Computed values

Within SevenNet-0 (machine-learned potential), MgTaOs2 in P4/mmm (remark: doubtful: it relaxed to a cell whose proportions differ from the given one's by over 8%) is found to have a heat of formation of -0.3 eV per atom.
A nanosheet of Mo$_{2}$S$_{3}$Te was studied in LDA (remark: doubtful), where its direction-averaged hole mass m$_{h}$ (harmonic mean) equals 0.766 m₀.
Within HSE06, Ni3Ge in P63/mmc is found to have a calculated band gap of 0.0 eV.
Within HSE06, Sr2Pd3ZnGe4 in P-4m2 is found to have a heat of formation of -0.7 eV per atom.
Within PET-MAD-S 1.6 (machine-learned potential), CrB-type yttrium monosilicide is found to have an average volume per atom of 22 A^3/atom.
Within HSE06, SnGeO4 in I41/amd is found to have a calculated band gap of 3.1 eV.
Within PBEsol, CsAlS2 in C2/c (on the lattice of CsAlSe2) is found to have a K$_{0}$ of 10 GPa.
Within PBEsol, InGa$_{6}$P$_{4}$Sb$_{3}$ in Cm (under uniaxial strain of +1.5% in the [010] direction, other dimensions fixed) is found to have an energy relative to the unstrained structure of 1.819 meV/atom and a stress along the uniaxial loading direction (positive for tension) of 1.728 GPa.
Within HSE06, PdO$_{2}$F in C222$_{1}$ (+3% (010) biaxial strain, out-of-plane dimension fixed) is found to have a calculated band gap of 0.0 eV.
Within HSE06, Sn2GeSi5 in Amm2 is found to have a length of lattice vector a of 4.055 Å, a cell length b of 8.109 Å, a lattice parameter c of 11.55 Å, a mass per unit volume of 3.938 g/cc and a mean NN distance of 2.446 Å.
Within PBEsol, cubic scandium dodecaboride is found to have a mass per unit volume of 2.893 g/cc, a mean NN distance of 1.766 Å, a length of lattice vector a of 7.374 Å and an average distance from the Sc site to its 24 nearest neighbors of 2.740 Å. In experiments on it, the density is 2.836 g/cm³ (cubic, X-ray density) and a = 7.402 Å (diffraction).
iron antimonate in I4$_{1}$md was studied in optB88-vdW, where its magnetic moment equals 0.0 Bohr magnetons per atom.